Simulation summary

We ran HSE06 on cubic SeTe3Zn4 in P-43m and found that its high-frequency dielectric constant is 7.05, its refractive index is 2.65, its birefringence magnitude is 0.000, its reflectance R (hν < E_g) is 0.205 and its electronic dipole polarizability is 34.0 Å³ per formula unit. Experimentally, B2BaO8Si2 (Pnma) has a refractive index of 1.656 (at 589 nm, greatest principal value). We ran r2SCAN on maleevite (B2BaO8Si2) and found that its high-frequency dielectric constant is 2.74, its ε_0 − ε_∞ is 4.35, its refractive index is 1.66, its birefringence magnitude is 0.011, its reflectance R (hν < E_g) is 0.061 and its electronic dipole polarizability is 13.3 Å³ per formula unit. We ran HSE06 on MgZn2WO6 in R3 and found that its high-frequency dielectric constant is 4.27, its refractive index is 2.07, its birefringence magnitude is 0.017, its reflectance R (hν < E_g) is 0.121 and its electronic dipole polarizability is 13.3 Å³ per formula unit. When orthorhombic AuBaLaS2Se in Cmcm is calculated with r²SCAN and r²SCAN+rVV10, the high-frequency dielectric constant is 6.47, the ε_0 − ε_∞ is 10.0, the refractive index is 2.54, the birefringence magnitude is 0.213, the reflectance R (hν < E_g) is 0.190 and the electronic dipole polarizability is 24.9 Å³ per formula unit. We ran HSE06 on γ-Zn3(PO4)2 in P21/c and found that its high-frequency dielectric constant is 2.70, its refractive index is 1.64, its birefringence magnitude is 0.043, its reflectance R (hν < E_g) is 0.059 and its electronic dipole polarizability is 13.8 Å³ per formula unit. We ran HSE06 on monoclinic I2Sn in C2/m and found that its high-frequency dielectric constant is 7.13, its refractive index is 2.67, its birefringence magnitude is 0.273, its reflectance R (hν < E_g) is 0.207 and its electronic dipole polarizability is 18.4 Å³ per formula unit. We ran r2SCAN on SrAlSiN3 in P21 and found that its high-frequency dielectric constant is 4.56, its ε_0 − ε_∞ is 7.31, its refractive index is 2.14, its birefringence magnitude is 0.069, its reflectance R (hν < E_g) is 0.131 and its electronic dipole polarizability is 9.50 Å³ per formula unit. When monoclinic LaO4Sr in Cm is calculated with HSE06, the high-frequency dielectric constant is 3.36, the refractive index is 1.83, the birefringence magnitude is 0.134, the reflectance R (hν < E_g) is 0.087 and the electronic dipole polarizability is 10.5 Å³ per formula unit. When LiBaZr2F11 in I4/m is calculated with r2SCAN, the high-frequency dielectric constant is 2.51, the ε_0 − ε_∞ is 7.86, the refractive index is 1.59, the birefringence magnitude is 0.020, the reflectance R (hν < E_g) is 0.051 and the electronic dipole polarizability is 15.1 Å³ per formula unit. We ran HSE06 on rhombohedral Br2Ni in R-3m and found that its high-frequency dielectric constant is 4.27, its refractive index is 2.07, its birefringence magnitude is 0.262, its reflectance R (hν < E_g) is 0.121 and its electronic dipole polarizability is 8.85 Å³ per formula unit. When orthorhombic CaGa4O7 in Pmn2_1 is calculated with HSE06, the high-frequency dielectric constant is 2.94, the refractive index is 1.71, the birefringence magnitude is 0.013, the reflectance R (hν < E_g) is 0.069 and the electronic dipole polarizability is 15.9 Å³ per formula unit. Measurements on O4Pb2Sn (P42/mbc) find a refractive index of 2.29 (lead-tin yellow type I, at 589 nm). When lead-tin yellow type I (O4Pb2Sn) in P4_2/mbc is calculated with HSE06, the high-frequency dielectric constant is 4.61, the refractive index is 2.15, the birefringence magnitude is 0.018, the reflectance R (hν < E_g) is 0.133 and the electronic dipole polarizability is 16.1 Å³ per formula unit. We ran r²SCAN+U and HSE06 on trigonal Mg2Mn2O9Ta2 in P-3c1 and found that its high-frequency dielectric constant is 3.93, its ε_0 − ε_∞ is 10.0, its refractive index is 1.98, its birefringence magnitude is 0.011, its reflectance R (hν < E_g) is 0.109 and its electronic dipole polarizability is 20.0 Å³ per formula unit. As measured, S2W (3R, R3m) has an electronic permittivity of 6.8 (along c, from reflectance at 0.83 um, at liquid-nitrogen temperature). As measured, S2W (P63/mmc) has a refractive index of 3.75 (at 1550 nm, in the basal plane, spectroscopic ellipsometry) and a size of the birefringence of 1.31 (roughly, optically negative, for light of 1,550 nm, by spectroscopic ellipsometry, on exfoliated multilayer flakes). We ran r²SCAN and r²SCAN+rVV10 on hexagonal S2W in P-6m2 and found that its high-frequency dielectric constant is 9.35, its ε_0 − ε_∞ is 0.01, its refractive index is 3.06, its birefringence magnitude is 1.484, its reflectance R (hν < E_g) is 0.257 and its electronic dipole polarizability is 10.4 Å³ per formula unit. We ran PBEsol+U on rhombohedral Gd6O12W in R-3 and found that its high-frequency dielectric constant is 4.94, its ε_0 − ε_∞ is 18.5, its refractive index is 2.22, its birefringence magnitude is 0.058, its reflectance R (hν < E_g) is 0.144 and its electronic dipole polarizability is 35.5 Å³ per formula unit. Experimentally, ZrSiO4 (zircon, I41/amd) has an electronic permittivity of 3.84 (at optical frequencies, approximate), a refractive index of 1.923 (at 589.3 nm, 293 K) and a size of the birefringence of 0.059 (high-type zircon). When reidite (ZrSiO4) in I41/a is calculated with r2SCAN, the high-frequency dielectric constant is 4.22, the ε_0 − ε_∞ is 10.7, the refractive index is 2.06, the birefringence magnitude is 0.011, the reflectance R (hν < E_g) is 0.119 and the electronic dipole polarizability is 7.31 Å³ per formula unit.